Simulation summary

According to rSCAN, delafossite AgInO2 (-3% strain along [11-20], no Poisson relaxation) has a computed energy band gap of 0.74 eV. As measured, unstrained AgInO2 (α, delafossite, R-3m) has a band gap of 1.92 eV.

According to LDA, GaAl3PBi3 (space group Cm) has a computed energy band gap of 0.00 eV.

At the HSE06 level, Na2SrPbCl6 (space group R3) (lattice parameters set to Na2SrPbBr6 values) shows a computed energy band gap of 5.43 eV.

At the r2SCAN+D3(BJ) level, CsI2 (space group C2/m) (+1% biaxial strain in the (100) plane) shows a computed energy band gap of 1.89 eV.

According to r2SCAN, KNaLiSb (space group R3m) has a computed energy band gap of 0.62 eV.

At the WC level, Na2AlGaSe4 (space group I-42m) shows a computed energy band gap of 2.03 eV.

According to HSE06, SrThCl6 (space group R-3) (+2.25% shear strain between [11-20] and [0001]) (remark: doubtful: the k-points may have missed a band edge, or a crossing of bands) has a computed energy band gap of 6.62 eV.

According to PBEsol, GaIn6P2As5 (space group R3m) has a computed energy band gap of 0.00 eV.

According to HSE06, MgAl2GeN4 (space group I-4) has a computed energy band gap of 4.46 eV.

At the PBEsol level, half-Heusler TaRuSb (+3.6% strain along [001], no Poisson relaxation) shows a computed energy band gap of 0.57 eV.

According to HISS, Ba2SrNa (space group P4mm) (on the lattice of Ba2SrCa) has a computed energy band gap of 0.00 eV.

At the r2SCANh level, InGaPAs (space group P3m1) (-0.8% biaxial strain in the (10-10) plane) shows a computed energy band gap of 0.95 eV.

At the PBEsol level, Hg4Zn2S3Se3 (space group P3m1) (-2.25% biaxial strain in (0001), no Poisson relaxation) shows a computed energy band gap of 0.00 eV.

According to optB88-vdW, CaCu2In (space group Fm-3m) has a computed energy band gap of 0.00 eV.

At the HSEsol level, ScRuZn2 (space group I4/mmm) shows a computed energy band gap of 0.00 eV.

At the HSE06 level, CsGeSbCl6 (space group P312) (on the lattice of CsGeSbBr6) shows a computed energy band gap of 3.62 eV.

At the HISS level, Nb3SeO8 (space group C2/m) shows a computed energy band gap of 0.00 eV.

According to HSE12s, PtCoO2 (space group R-3m) has a computed energy band gap of 0.00 eV. Experimentally, it has a band gap of 0 eV (delafossite 3R, metallic, no gap).

According to GW (G₀W₀@PBEsol), Cs2Li2OIBr (space group I4mm) has a computed energy band gap of 3.08 eV.

At the PBEsol level, CsZnSb (space group P6_3/mmc) shows a computed energy band gap of 0.52 eV.

According to HISS, PtZn3 (space group P4/mmm) has a computed energy band gap of 0.00 eV.

At the r2SCAN level, ZrMnCoSi (space group F-43m) shows a computed energy band gap of 0.50 eV.

At the HSE06 level, RbCd4P2As (space group P4/mmm) (on the lattice of RbMg4P2As) shows a computed energy band gap of 0.92 eV.

At the HSE06 level, Mg4Mn4SnSi2Ge (space group I4mm) shows a computed energy band gap of 0.00 eV.

At the HSE06 level, SiTe2 (space group Fd-3m) shows a computed energy band gap of 0.00 eV.

According to PBEsol, CuMn2SnO6 (space group R3) has a computed energy band gap of 0.00 eV.

At the HSEsol+SOC level, ScZrP2 (space group R-3m) shows a computed energy band gap of 0.00 eV.

At the HSE06 level, YScCu2O2S2 (space group P4mm) shows a computed energy band gap of 2.60 eV.

At the HSE06 level, NbMo3CN (space group Imm2) shows a computed energy band gap of 0.00 eV.

According to HSE06, Sr2MgS3 (space group P-3m1) has a computed energy band gap of 3.42 eV.

At the PBEsol+DMFT level, TiPtSe4 (space group P-3m1) shows a computed energy band gap of 0.00 eV.

At the r2SCAN+D3(BJ) level, In3Te4 (space group R-3m) (-1% biaxial strain in the (0001) plane) shows a computed energy band gap of 0.00 eV.